Crystal & Space group & System & Theory & Remark & Result & measured \\
\hline
MgLiP & P-62m & (10-10) surface, 5.7 Å film & RPBE & - & computed band gap 0.46 eV & bulk MgLiP (F-43m): optical gap 2.43 eV (taken as a direct gap, at an unstated temperature) \\
SnO$_2$ (stannic oxide) & P3$_1$21, no. 152 & (0001) slab, 12.5 Å thick film & PBEsol+D3(BJ) & - & computed smallest direct gap 1.524 eV & bulk SnO2 (P42/mnm): band gap 3.6 eV (bulk) \\
α-tin(II) sulfide & - & - & PBE & - & lattice constant a 11.47 Å; lattice constant b 4.018 Å; lattice constant c 4.436 Å; density 4.898 g/cm³; mean distance to the nearest neighbour 2.649 Å; shortest distance between two atoms 2.649 Å & a = 11.2, b = 3.987, c = 4.334 Å (diffraction, on the paper's own axes), density 5.197 g/cm³ (herzenbergite, GeS type, 298 K, X-ray diffraction) \\
Ag3AsO4 & P-43n & - & TPSS & doubtful & density of states within about 0.4 eV of the Fermi level 0.089 states/eV per atom & - \\